DFT results

PbTe2 in I4/mcm, +2.25% shear strain between [110] and [001] by r2SCAN+rVV10 => near-Fermi-level density of states (DOS, window half-width ≈ 0.2 eV) 0.061 states/eV per atom
FeIr2 in #164 by DFT (PBEsol) => near-Fermi-level density of states (DOS, window half-width ≈ 0.4 eV) 1.075 states/eV per atom, near-EF spin polarization 0.24 %, highest spin magnetic moment among all atomic sites 2.359 Bohr magnetons
LuZn3InO6 in R3m by r2SCAN-L => theoretical band gap 1.27 eV
Ta3Ru in #71 by rev-vdW-DF2 => volume 16.8 A^3/atom
CdHg2Zn2Se5 in #119, +1% biaxial strain in the (001) plane by r2SCAN meta-GGA (remark: without LO-TO splitting) => highest phonon wavenumber at q = 0 (without LO–TO splitting) 210 cm-1
TeSe3O in #1, +2% biaxial strain in the (010) plane by r2SCAN+D3(BJ)-ATM => strain energy 1.187 meV atom⁻¹, avg. in-plane stress (+ = tension) 0.333 GPa
aluminum nitride in #216, +4.5% uniaxial strain along [001], other dimensions held by PBEsol+D3(BJ) => theoretical band gap 3.03 eV; vs experimental value: unstrained AlN (zinc blende, F-43m): band gap = 5.34 eV (indirect)
Mg3Cd4S5Se2 in #160 by r2SCAN meta-GGA (remark: without LO-TO splitting) => highest phonon wavenumber at q = 0 (without LO–TO splitting) 382 cm-1
Sr3PCl3 in Pm-3m by r2SCAN meta-GGA => CBM effective mass 0.44 mₑ
RbLiGeF6 in #149 by r2SCAN meta-GGA => volume 15.4 A^3/atom
WTi4C5 in #87 by DFT (PBEsol) => lowest zone-center optical phonon frequency (negative if imaginary) 194.7 cm-1, ρab (phonon-limited, 300 K) 21.72 uOhm cm, c-axis ρe-ph at 300 K 20.01 uOhm cm, λ 0.452, electronic mean free path at T = 300 K 6.691 nm
Mg3Hg5S6Se2 in #156 by HISS => theoretical band gap 0.92 eV
CsNaMg2Sb2 in P-3m1 by DFT (PBEsol) => directional harmonic mean hole mass ⟨1/mh*⟩⁻¹ 0.631 mₑ, G_Hill 15.81 GPa, modulus of elasticity (Hill average) 38.97 GPa, C11 57.43 GPa, C12 18.43 GPa
WPtCu in #129 by WC (remark: without LO-TO splitting) => highest phonon wavenumber at q = 0 (without LO–TO splitting) 254 cm-1
SrPdAuGe2 in #22 by r2SCAN+SOC => volume 20.5 A^3/atom
TaNbTiSi6 in P2 by r2SCAN meta-GGA => theoretical band gap 0.00 eV
CoCuPd8 in #65, at 6 GPa by SevenNet-0 (machine-learned potential) => lowest zone-center optical phonon frequency (negative if imaginary) 84.92 cm-1
AgGeSeF in #129 by N12 (remark: doubtful) => CBM effective mass 0.33 mₑ
Sr3Ga2SnPb in #44 by HSE06 hybrid DFT => theoretical band gap 0.00 eV
beta-arsenic tritelluride in #166, +1.6% biaxial strain in the (0001) plane by rVV10 => volume 29.9 A^3/atom; vs experimental value: unstrained As2Te3 (C2/m): volume = 28.45 Å³/atom (diffraction)
In2Ga2NSb3 in #8, at 3 GPa by DFT (PBEsol) => near-Fermi-level density of states (DOS, window half-width ≈ 0.2 eV) 0.115 states/eV per atom
TiAuAl in #194 by DFT (PBEsol) (remark: without LO-TO splitting) => highest phonon wavenumber at q = 0 (without LO–TO splitting) 332 cm-1
ZrMoN in #157 by revTPSS => near-Fermi-level density of states (DOS, window half-width ≈ 0.2 eV) 0.368 states/eV per atom
CsNa2Sb in #160 by DFT (PBEsol) (remark: without LO-TO splitting) => highest phonon wavenumber at q = 0 (without LO–TO splitting) 190 cm-1